Calculated properties

Formula	Symmetry	System	Method	Remark	Result	measured
ZrTiO4	P-421m	(100) surface, 11.8 Å film	MACE-MPA-0 (machine-learned potential)	-	surface energy 0.73 J/m^2	-
RbSb	P2_1/c	substitutional Bi on the Sb site (8-fold site), 1 of 16 replaced	DFT-PBEsol	-	ΔE_sub 0.17 eV	-
KLaSiSe4	P2_1	neutral Se-site vacancy (site 1 of 4), 28-atom host supercell, chemical potentials taken from the elemental phases	SevenNet-l3i5 (machine-learned potential)	-	defect formation energy 2.02 eV	-
PtPd5Ag4	P4/mmm	substitutional Ni on the Pd site (site 1 of 3), 1 of 20 replaced	DFT (r2SCAN)	-	ΔE_sub 0.73 eV	-
orthorhombic YTiO3	-	-	hybrid DFT (HSE06)	-	calculated largest spacing between adjacent energy levels near the Fermi level 2.875 eV; calculated energy separation between the highest filled and lowest empty states 2.093 eV; max. atomic spin moment m_s 0.844 μ_B	band gap = 1.0 eV (perovskite, Mott insulator), ordered moment = 0.753 μB (for Ti, 2 K, neutron powder diffraction)
Hf7C2N5	I4/mmm	-	optB86b-vdW	-	electronic DOS in a window of about ±0.4 eV centered on the Fermi energy 0.248 states/eV per atom	-
MnCoPtGa	F-43m	(110) surface, 8.4 Å film	DFT (LDA)	-	magnetization M 1.14 μB per atom	-
CdTe	Pmmn	(100) surface plane, film thickness 11.5 Å	PBEsol+D3	doubtful: it includes the strain energy of another functional's geometry	surface energy 0.37 J/m^2	-
ZrTi2SiO8	Cmmm	neutral Si-site vacancy, 48-site supercell	r2SCAN0	-	calculated largest spacing between adjacent energy levels near the Fermi level 1.908 eV; calculated energy separation between the highest filled and lowest empty states 1.196 eV; total magnetic moment per cell 4 μ_B; max. atomic spin moment m_s 0.710 μ_B	-
CaBiO2Cl	P2_1/m	(010) surface plane, film thickness 10.2 Å	DFT (LDA)	-	calculated direct band gap 3.112 eV	-
Ca4Zn3In	I4/mmm	(100) surface plane, film thickness 13.0 Å	DFT-PBEsol	-	surface energy 0.77 J/m^2	-
wurtz-stannite Cu2MnSiS4	-	neutral antisite Si on the Cu sublattice, 32-site supercell	DFT (LDA)	-	total magnetic moment per cell 19 μ_B; max. atomic spin moment m_s 4.574 μ_B	-
rutile SnO2	-	(101) surface plane, film thickness 8.0 Å	SevenNet-l3i5 (machine-learned potential)	-	surface energy 1.42 J/m^2	-
HfZrMoN3	P-6m2	neutral N-site vacancy (next to 3 Hf and 3 Zr), 48-site supercell	DFT-PBEsol	-	electronic DOS in a window of about ±0.4 eV centered on the Fermi energy 0.528 states/eV per atom	-
Na3Sr2CaSb2Bi	Amm2	neutral antisite Sr on the Ca sublattice, 36-site supercell	B3LYP	-	calculated largest spacing between adjacent energy levels near the Fermi level 1.743 eV; calculated energy separation between the highest filled and lowest empty states 1.743 eV	-
K2NiF4-type Ca2SiO4	-	(100) surface plane, film thickness 8.9 Å	hybrid DFT (HSE06)	-	surface energy 1.26 J/m^2	-